Calculated properties

* cubic potassium zirconium tantalum oxide K2ZrTaO6 (Fm-3m), Sn_Zr, 1 in 4: r2SCAN+SOC substitution energy 5.86 eV
* tetragonal Zr2AuAg intermetallic (P4/mmm), C_i^×, 32-atom cell, from the pure elements: r2SCAN+SOC formation energy -0.61 eV
* monoclinic AcCN2F(010) (P21/m), 12.3 Å film: HSE electron affinity 0.96 eV
* monoclinic Ga4Al4As6BiSb (Pm): PET-MAD-S 1.6 (machine-learned potential) shear modulus (Hill average) 35.31 GPa, Young's modulus (Hill average) 88.37 GPa, highest zone-centre vibration of the computed cell 372.1 cm⁻¹, energy of mixing from Ga2Al2As3Sb and Ga2Al2As3Bi in the R3m structure 0.412 meV/atom, Poisson's ratio (Hill average) 0.252, longitudinal speed of sound in a polycrystal 4.660 km/s
* Rb2LiIrH6 (P-3m1), (11-20) surface, 5.9 Å film: HSE calculated smallest direct gap 3.387 eV
* TiNb4TaC6 (P1), neutral C vacancy (next to 4 Nb and 2 Ta), 36-atom cell, from the pure elements: HSE (remark: doubtful: it includes the strain energy of another functional's geometry) formation energy 0.16 eV
* orthorhombic Sc7As2Te2 (Imm2), V_As^×, 33-atom cell: GGA-PBEsol (remark: doubtful: the average over energy may be far from the value at the Fermi level itself, and can even change the other way) density of states within about 0.4 eV of the Fermi level 1.083 states/eV per atom
* tetragonal thorium ruthenium silicide ThRuSi3 (I4mm), Ge_Si (4-fold site), 1 in 15: GGA-PBEsol density of states within about 0.4 eV of the Fermi level 0.391 states/eV per atom
* SrPtTe (Cmcm): r²SCAN shear modulus (Hill average) 27.15 GPa, Young's modulus (Hill average) 71.78 GPa, Poisson's ratio (Hill average) 0.322, longitudinal speed of sound in a polycrystal 3.476 km/s, transverse speed of sound in a polycrystal 1.782 km/s, elastic Debye temperature 199.2 K
* C15 TiCr2, Be_Cr, 1 in 16: r²SCAN density of states within about 0.4 eV of the Fermi level 0.772 states/eV per atom
* Ga2Al3PSb2As2 (C2): HSE03 (remark: doubtful: it includes the strain energy of another functional's geometry) energy of mixing from Ga2Al3PAs4 and Ga2Al3PSb4 in the Imm2 structure 12.33 meV/atom
* Nb2CrRu (P4/mmm), (110) surface, 8.7 Å film: r²SCAN (remark: doubtful: the cells may be in different spin or electronic states, so their differences needn't come from the stated change) work function 4.52 eV
* inverse spinel nickel manganite (Imma), V_O^× (next to 2 Mn and 2 Ni), 28-atom cell, from the pure elements: HSE (remark: doubtful: it includes the strain energy of another functional's geometry) formation energy 3.17 eV
* perite PbBiO2Cl(110), 10.2 Å film: HSEsol calculated smallest direct gap 3.256 eV; vs measured: PbBiO2Cl (Cmcm): optical gap 2.45 eV (at an unstated temperature, by diffuse reflectance, on a powder)
* cubic titanium iron silicide TiFe2Si(110) (Fm-3m), 4.0 Å film: r2SCAN+rVV10 (remark: doubtful) magnetic moment 0.50 μB per atom
* LiFePO4 (Cmcm): r²SCAN largest spin moment on one atom 3.533 μB; vs measured: LiFePO4 (olivine, Pnma): ordered moment 3.8 μB (for Fe, neutron diffraction)